Calculated properties

r2SCAN run on tetragonal FeGaAl intermetallic in P4/nmm, no. 129, (001) slab finished: surface energy σ = 1.18 J m⁻²
r2SCAN run on CuSbS in Pnma finished: G = 27 GPa, modulus of elasticity = 71 GPa
r2SCAN run on cubic Mn5Ni8Ge3 (manganese nickel germanide) in Pm-3m, no. 221, elements: metals finished: lowest antisite pair formation energy = -0.29 eV
r2SCAN run on hexagonal Fe3Ni13 intermetallic in P-6m2, no. 187 finished: majority-minus-minority spin polarisation of the current = 79 %, minimum directional plasma frequency = 5.45 eV, maximum plasma frequency over all directions = 5.82 eV, resistivity × mean free path (ρλ) = 9.8 10⁻¹⁶ Ω m², ρλ along the best axis = 9.2 10⁻¹⁶ Ω m², ρλ figure of merit along the least favorable axis = 11.4 10⁻¹⁶ Ω m²
r2SCAN run on C54 TiSi2 in Fddd, (111) surface finished: surface energy σ = 1.62 J m⁻²
r2SCAN run on orthorhombic BaO6PbSi2 in Cmcm, no. 63 finished: electronic dielectric permittivity εel (r2SCAN meta-GGA) = 3.19
BEEF-vdW run on Pd14AgSb in P4/mmm finished: formation energy = -0.12 eV per atom
r2SCAN run on Ta3Sn in Pm-3n, (211) surface finished: electron work function = 4.01 eV
evGW0 run on triclinic ReTe2 (rhenium telluride) in P-1, no. 2 finished: calculated bandgap energy = 1.04 eV
r2SCAN+rVV10 run on monoclinic CdIn2Se2Te2 (100) in C2, no. 5 finished: EA (semi-local DFT) = 4.87 eV, IE (semilocal DFT) = 6.08 eV
r2SCANh run on triclinic O47STi16Zn16 in P1, no. 1 finished: net spin moment = 0.00 Bohr magnetons per atom
PBEsol run on rhombohedral Zr3O2 (zirconium oxide) in R-3c, no. 167 finished: calculated bandgap energy = 0.00 eV
the study of a defect (r2SCAN, along one configuration coordinate) run on tetragonal ZnIn2SnP4 (zinc indium tin phosphide) in I-42m, no. 121, Bi substitutional on Sn finished: full width at half-maximum (FWHM) of the defect-related PL band at room temperature = 0.25 eV, Huang–Rhys parameter S of the defect center = 5.7
r2SCAN run on monoclinic Sr7Au5 intermetallic in C2/m, no. 12 finished: crystallographic density Dx = 6.32 g/cm^3, cohesive energy (E_coh) = 3.15 eV per atom, total density of states (TDOS) at EF = 0.51 per eV per atom
r2SCAN run on orthorhombic Pr3Au5In intermetallic in Amm2, no. 38 finished: average volume per atom = 23.8 Å³/atom
HSE06 run on tetragonal AlCuGeTe4 in I-4, no. 82 finished: calculated bandgap energy = 0.78 eV
r2SCAN+rVV10 run on orthorhombic CuSb (copper antimonide) in Pmma, no. 51 finished: net spin moment = 0.00 Bohr magnetons per atom
r2SCAN+rVV10 run on monoclinic Nb3Mo7 intermetallic in C2/m, no. 12, (10-1) slab finished: surface energy σ = 3.50 J m⁻²
r2SCAN run on orthorhombic SeTe2Zn3 in Imm2, no. 44 finished: K0 = 54 GPa
r2SCAN+rVV10 run on orthorhombic La2Ni2Cd intermetallic in Cmmm, no. 65 finished: crystallographic density Dx = 7.47 g/cm^3, energy above the lowest-energy combination of other phases = -6 meV/atom, cohesive energy (E_coh) = 4.25 eV per atom, total density of states (TDOS) at EF = 0.73 per eV per atom
r2SCAN+U run on Sm2MnTiO6 in P21/c finished: surface oxygen vacancy formation energy = 5.56 eV
r2SCAN run on Zr3SiC2 in P63/mmc finished: crystallographic density Dx = 5.93 g/cm^3, energy above the lowest-energy combination of other phases = 76 meV/atom, cohesive energy (E_coh) = 7.07 eV per atom, total density of states (TDOS) at EF = 0.28 per eV per atom
r2SCAN run on hexagonal HoPtAs (holmium platinum arsenide) in P6_3/mmc, no. 194, neutral Ho vacancy (remark: 4f moments left out) finished: ΔM_tot per vacancy = 0.00 Bohr magnetons
r2SCAN+rVV10 run on trigonal O6SbTiY (10-11) in P312, no. 149 finished: surface energy σ = 1.27 J m⁻²
r2SCAN run on Pd6B in C2/c, (110) surface finished: electron work function = 4.53 eV
r2SCAN+U run on monoclinic Ge12MgNi7O32 in Cm, no. 8 finished: K0 = 168 GPa
r2SCAN run on AgMo6S8 Chevrel phase (11-20) finished: surface energy σ = 0.57 J m⁻²
r2SCAN0 run on monoclinic Ag8Bi7MoF32 (silver bismuth molybdenum fluoride) in C2/m, no. 12 finished: average volume per atom = 15.0 Å³/atom
BEEF-vdW run on monoclinic Gd2W4O15 (gadolinium tungsten oxide) in P2_1/c, no. 14 finished: average volume per atom = 17.4 Å³/atom
r2SCAN+rVV10 run on NaYbSe2 in R-3m finished: net spin moment = 0.00 Bohr magnetons per atom [experimental value: saturation moment per atom 0.1225 μB (single crystal, in a saturating field, along c, 0.47 K, pulsed-field magnetization)]
RPBE run on hexagonal Y2Ni12Sb7 (yttrium nickel antimonide) in P-6, no. 174, (10-10) slab finished: H adsorption energy (RPBE) = -0.53 eV, S adsorption energy (RPBE) = -2.05 eV, RPBE adsorption energy difference E_ads(H) − E_ads(S) = 1.52 eV
r2SCAN+rVV10 run on tetragonal Li2ZnSnS4 (lithium zinc tin sulfide) in I-42m, no. 121, (110) slab finished: surface energy σ = 0.75 J m⁻²